Simulation summary

At the BLYP level, the (101̄0) surface plane of HfTi₂N₃ (space group P3̄m1) (5.3 Å thick layer) (remark: doubtful: it includes the strain energy of another functional's geometry) shows an E_surf of 2.33 J m⁻². According to DFT-PBEsol, a slab cut parallel to the (110) plane of ScPdSb (thickness t ≈ 9 Å (ordered-cell indices), Ta substitution at the outermost Sb sites) has a mean nearest-neighbor separation of 2.629 angstrom, an out-of-plane distance between the outermost atoms of 6.939 angstrom and a separation between a replacement atom and the closest atom in the rest of the thin film of 2.575 angstrom. At the DFT-r2SCAN level, the B_N defect (next to 3 Ti and 3 Zr) in ordered Zr₀.₅Ti₀.₅N (space group R3̄m) (1/16 substitution) shows a ΔE_sub of 2.51 eV. At the PET-OMat-S (machine-learned potential) level, spinel FeCo₂O₄ shows a Voigt–Reuss–Hill shear modulus of 72.23 GPa, a Hill-averaged Young's modulus of 193.6 GPa, an elastic stiffness constant C11 of 261.6 GPa, an elastic stiffness constant C12 of 172.5 GPa, an elastic stiffness constant C44 of 99.88 GPa and a highest phonon frequency at q = 0 for the cell used in the calculation of 1051 cm-1. At the DFT-PBE level, Sn₂Si₃CGe₄ (space group Cm) (remark: doubtful: it includes the strain energy of another functional's geometry) shows a ΔE_mix vs. Imm2 Si₅CGe₄ and Imm2 Sn₅CGe₄ of 56.84 meV per atom. At the PBE+D3(BJ) level, an isolated sheet of triniobium octachloride (space group P3̄m1) (3L) shows a near-Fermi-level density of states (DOS, window half-width ≈ 0.2 eV) of 0.466 states/eV per atom. According to DFT-PBE, the (100) surface plane of HfTiCSi (space group Pmn2₁) (7.6 Å thick layer) has a near-Fermi-level density of states (DOS, window half-width ≈ 0.2 eV) of 0.435 states/eV per atom. According to LAK, RuIr₂Si₆ (space group P3̄m1) has a near-Fermi-level density of states (DOS, window half-width ≈ 0.4 eV) of 0.410 states/eV per atom. At the HSE06@PBE level, ordered In₀.₅Ga₀.₅Se (space group R3m) (remark: doubtful: the step to a band edge, which was taken from another method's bands, may not hold here) shows a computed band gap of 0.75 eV. At the DFT-PBE level, the (10-10) surface of Ga3ScAl2N6 (space group P31m) (9.8 Å film) shows a valence band maximum below the vacuum level of 5.93 eV. According to DFT-r2SCAN, the (010) surface plane of SnSi₂CGe₂ (space group Cm) (5.5 Å thick layer) (remark: doubtful: it includes the strain energy of another functional's geometry) has an E_surf of 0.98 J m⁻². At the PET-OMAD-S+D3(BJ) (machine-learned potential) level, a sheet of Zn2In2S5 (space group P63mc) (1 layer) shows a cleaving energy of 0.98 J m⁻². At the HSE06@PBE level, a slab cut parallel to the (001) plane of strontium monotelluride (~13 Å thick, outermost Sr replaced by Sn) shows a computed lowest direct band-gap energy E_dir of 1.083 eV. According to DFT (LDA), the As_Ge defect (site 1 of 3) in ordered Ge₀.₇₅Si₀.₂₅ (space group P6̄m2) (1/24 substitution) has a ΔE_sub of 0.37 eV. At the DFT-PBEsol level, Mg substituting for In (site 2 of 2) in In2GaAl2N5 (space group R3m) (1 in 6) shows a unit-cell edge length a of 3.247 angstrom, a unit-cell parameter c of 40.65 angstrom, a ⟨dNN⟩ (dopant site, 4-fold coordination) of 2.040 angstrom and a relative variation of the volume per atom of -1.652 %. At the BLYP level, the neutral Vac_Sr defect (12-fold site) in Ba₃Sr₃GaBiO₂ (space group P4̄m2) (30-atom supercell) shows a near-Fermi-level density of states (DOS, window half-width ≈ 0.4 eV) of 0.336 states/eV per atom. According to DFT-PBEsol, the (010) surface plane of In₂SbBi (space group P2₁/m) (9.7 Å thick layer) has an E_surf of 0.49 J m⁻². According to DFT (LDA), the (110) surface plane of β-caesium chloride (4.9 Å thick layer) has a valence band maximum below the vacuum level of 5.92 eV. In experiments on CsCl (Pm-3m), the ionisation energy is 7.71 eV (photoelectric threshold). According to DFT-PBEsol, the neutral Vac_Mg defect in ordered Mg₀.₇₅Zn₀.₂₅O (space group Pm3̄m) (32-atom supercell) (remark: doubtful: the moment doesn't fit the electron count, so bands are partly filled on this k-mesh) has a total spin magnetic moment of the cell of 0.745 μB and a maximum local spin moment of 0.052 μB. According to DFT-HSE06, a slab cut parallel to the (112̄0) plane of ordered Cd₀.₅Hg₀.₅S (~8 Å thick, outermost S replaced by Se) has a computed band gap of 2.23 eV. According to DFT-PBEsol, the (001) surface plane of Ti₄NbN₅ (space group Immm) (15.0 Å thick layer) has an E_surf of 2.86 J m⁻². According to DFT-PBE, the (112̄0) surface plane of SnSi₂Ge₃ (space group P3m1) (H-terminated 8.0 Å slab) has a CBM depth below vacuum of 3.33 eV. At the DFT-PBEsol level, the (101̄0) surface plane of NiZnSn₂ (space group P3̄m1) (7.2 Å thick layer) shows a work function Φ of 4.29 eV. According to PBEsol+D3(BJ), the (001) surface of SrCaGe (space group Pnma) (9.2 Å film) has a valence band maximum below the vacuum level of 1.65 eV. According to DFT-PBE, a slab cut parallel to the (100) plane of ScAg₂ (~7 Å thick, outermost Ag replaced by Au) has a mean nearest-neighbor separation of 2.803 angstrom, an out-of-plane distance between the outermost atoms of 5.155 angstrom and a separation between a replacement atom and the closest atom in the rest of the thin film of 2.776 angstrom. According to DFT-r2SCAN, ordered Hf₀.₇₅Zr₀.₂₅Te₀.₇₅S₀.₅Se₀.₇₅ (space group Cm) (remark: doubtful) has a near-Fermi-level density of states (DOS, window half-width ≈ 0.4 eV) of 0.092 states/eV per atom. According to PBE+D3(BJ), ordered InSe₀.₅S₀.₅ (space group P3̄m1) has a computed band gap of 0.55 eV. At the optB88-vdW level, the (112̄0) surface plane of rhombohedral elemental bismuth (space group R3̄m) (6.9 Å thick layer) (remark: doubtful: it includes the strain energy of another functional's geometry) shows an E_surf of 0.55 J m⁻². Measurements on Bi (phase not stated) find a mean surface energy of 0.55 J/m² (523 K, approximate value). According to DFT-PBEsol, In₂AlAsSb₂ (space group F222) has an atomic volume of 24.0 Å^3/atom. According to SevenNet-0 (machine-learned potential), rock-salt LaTe (space group Fm-3m) has an atomic volume of 34.2 Å^3/atom. In the lab, it shows a volume of 33.22 Å³/atom (diffraction). At the r2SCAN+D3(BJ) level, an isolated sheet of ordered SnTe₀.₅S₀.₅Se (space group P2/m) (1-layer) (remark: doubtful) shows a work function Φ of 5.10 eV. According to DFT-PBEsol, WMnCo₂P₂ (space group Pmn2₁) has a near-Fermi-level density of states (DOS, window half-width ≈ 0.4 eV) of 0.754 states/eV per atom, a spin polarization near the Fermi level of 1.14 % and a maximum local spin moment of 2.539 μB.